Calculated properties

Formula, Symmetry, experimental value, Theory, Volume [Å³/atom]
LuBiTe₃, R3m, -, rev-vdW-DF2, 33.6
RbAgZrS₃, Cmcm, -, r²SCAN+rVV10, 23.6
Zr₆ZnBi₂, P6̄2m, -, DFT-r2SCAN, 22.8
Lu₃Pt₄, R3̄, -, DFT-r2SCAN, 19.3
ordered Sr₀.₂Ca₀.₈O, I4/m, -, DFT-r2SCAN, 14.4
Fe₂Be, I4/mcm, -, DFT-r2SCAN, 10.2
Fe₃Ni₁₂Zn, P4/mmm, -, DFT-r2SCAN, 10.9
SrMg2N2, P-3m1, -, optB86b-vdW, 14.4
MnB, Cmcm, "MnB (Pnma): volume 8.59 Å³/atom (300 K, diffraction)", DFT-r2SCAN, 8.3
La(CN₂)F, Cmcm, -, DFT-r2SCAN, 13.3
FeNiAs₄, P2/m, -, DFT-r2SCAN, 15.7
BaCuSiTe₃, Pc, -, DFT-HSE06, 32.3
KCuZrS₃, Cmcm, -, DFT-HSE06, 21.8
TlBr₂, Pnna, volume 36.14 Å³/atom (diffraction), DFT-HSE06, 39.6
In₂Se₅, C2/c, -, HSE06+D3, 26.1
BiTeO₄, Cc, -, r²SCAN+rVV10, 13.8
SrMg₂UN₄, I4̄2m, -, DFT-r2SCAN, 14.5
Sr₂LaSi₄, Immm, -, DFT-r2SCAN, 24.8
Mg₆MnO₈, Fm3̄m, -, DFT-r2SCAN, 9.8
CuMoO4-III, P-1, volume 11.13 Å³/atom (diffraction), r²SCAN+U, 11.2
monoclinic Ba₂BiTaO₆, -, -, DFT-r2SCAN, 15.8
Zn₂Ge₃O₈, P4₃32, volume 10.65 Å³/atom (diffraction), r²SCAN0, 10.4
BaLuCuS₃, Cmcm, -, DFT-r2SCAN, 22.5
Ho₂PbC, P6₃/mmc, -, DFT-r2SCAN, 22.4
ThCo2Sn2, P4/nmm, -, DFT-r2SCAN, 19.9
Zr₅C₄, P1̄, -, DFT-r2SCAN, 14.6
Sr₂SnBi₂, Immm, -, DFT-PBEsol, 33.6
BiSc₃Te₂, P3̄m1, -, r²SCAN+rVV10, 25.7
Be2PN3, Cmc21, -, DFT-r2SCAN, 7.8
AcCdIn, C2/m, -, DFT-r2SCAN, 30.1
YbZnIn, P6₃/mmc, -, DFT-r2SCAN, 22.7
Tm₃Ni₂Ga₉, Immm, -, DFT-r2SCAN, 16.9